Calculated properties

r2SCAN+rVV10 run on AuAg14Bi (Amm2), neutral Ag vacancy (site 2 of 7), 32-atom cell finished: DOS within ~0.4 eV of EF = 0.289 states/eV per atom
HSE06 run on Mo₂RhPt (P4/mmm), neutral Pt on the Rh site, 32-atom cell, from the pure elements (remark: doubtful: it includes the strain energy of another functional's geometry) finished: E_f = -0.05 eV
LAK run on AlSb (P42/mnm) finished: hole effective mass (harmonic mean over directions) = 0.283 m_0 [experiment: AlSb (zincblende, F-43m): hole mass 0.4 m_e (300 K)]
MACE-MPA-0 (machine-learned potential) run on HfAu5 (C2/m), (100) surface, 13.2 Å film finished: γ_surf = 0.91 J/m^2
MACE-MPA-0 (machine-learned potential) run on MgSc₂Mn(110) slab (P4/mmm), 8.9 Å film finished: γ_surf = 1.03 J/m^2
r2SCAN run on CaLaPd₄Ga₂(112̄0) slab (P6̄m2), 10.9 Å film finished: WF = 3.58 eV
rev-vdW-DF2 run on GeBrAt (P3m1), Se-on-At substitution, 1 in 9 finished: calculated width of the largest electronic gap close to EF = 1.760 eV, calculated electronic gap between occupied and empty levels = 0.000 eV
MACE-MPA-0 (machine-learned potential) run on HgZn₂STeSe (Cm) finished: transverse wave speed cT in a polycrystalline solid = 1.626 km s⁻¹, Debye temperature from elastic constants = 182.1 K
EV93 run on TaW6, (10-10) film, about 10 Å thick ({541} on the underlying cubic axes), with Mo for the outermost W finished: DOS within ~0.2 eV of EF = 0.642 states/eV per atom
PBEsol+DMFT run on TlPdF₃ (Pm3̄m), neutral F interstitial, 40-atom cell finished: long-time d-shell moment in the paramagnet (maximum over sites) = 1.815 μB, largest equal-time local magnetic moment of any d shell = 1.862 μB
LDA run on HfSn₂S₆ (P3̄m1), neutral Hf vacancy, 36-atom cell (remark: doubtful: the moment doesn't fit the electron count, so bands are partly filled on this k-mesh) finished: calculated width of the largest electronic gap close to EF = 0.430 eV, calculated electronic gap between occupied and empty levels = 0.000 eV
r2SCAN run on Na₃VBr₆ (C2), neutral Br vacancy (site 2 of 3), 30-atom cell finished: total spin magnetic moment of the cell = 7 μB, largest local magnetic moment (spin contribution) = 2.310 μB
optPBE-vdW run on Cs₂KMoCl₆ (Fm3̄m) finished: hole effective mass (harmonic mean over directions) = 3.420 m_0, largest local magnetic moment (spin contribution) = 2.438 μB
r2SCAN run on Sc₂MnRh₃(100) slab (Cmmm), 6.5 Å film finished: calculated VBM–CBM gap = 0.00 eV
PBEsol run on V₂AlN (P6₃/mmc), neutral vanadium vacancy, 32-atom cell finished: DOS within ~0.4 eV of EF = 0.623 states/eV per atom
r2SCAN run on ZrNi6Ge6 (P-31m), neutral Ge vacancy (site 2 of 3), 39-atom cell finished: DOS within ~0.4 eV of EF = 0.662 states/eV per atom
PET-OMat-S+D3(BJ) (machine-learned potential) run on CuIrGeS₄ (Imma), neutral S on the Ir site, 28-atom cell, from the pure elements finished: E_f = 2.98 eV
r2SCAN+SOC run on CaIn3 (P63/mmc), neutral Ca-on-In antisite, 24-atom cell finished: DOS within ~0.4 eV of EF = 0.485 states/eV per atom
PBEsol run on Ti₈HfVGe₆ (I4̄2m) finished: DOS within ~0.4 eV of EF = 0.888 states/eV per atom, enthalpy of mixing ΔH_mix from the I4/mcm end members Ti₄VGe₃ and Ti₄HfGe₃ = -1.175 meV/atom
LDA run on BaIr₂PdGa₄ (R3̄m), neutral Ga vacancy (10-fold site), 32-atom cell finished: DOS within ~0.4 eV of EF = 0.414 states/eV per atom
LDA run on smirnite (Bi₂TeO₅) finished: calculated width of the largest electronic gap close to EF = 2.215 eV, calculated electronic gap between occupied and empty levels = 2.215 eV [experiment: band gap 3.21 eV]
HSE06 run on Zn₂HfO₄ (Imma), neutral Zn vacancy (4-fold site), 28-atom cell (remark: doubtful: the moment doesn't fit the electron count, so bands are partly filled on this k-mesh) finished: calculated width of the largest electronic gap close to EF = 2.659 eV, calculated electronic gap between occupied and empty levels = 0.000 eV, total spin magnetic moment of the cell = 1.333 μB, largest local magnetic moment (spin contribution) = 0.537 μB
HISS run on K₂HOCl(100) slab (P2₁/m), 12.1 Å film finished: calculated VBM–CBM gap = 5.64 eV
HSE06 run on Pd₆NiAu₂Sn₆ (P3m1), Ga-on-Sn substitution (site 4 of 6), 1 in 18 finished: DOS within ~0.4 eV of EF = 0.303 states/eV per atom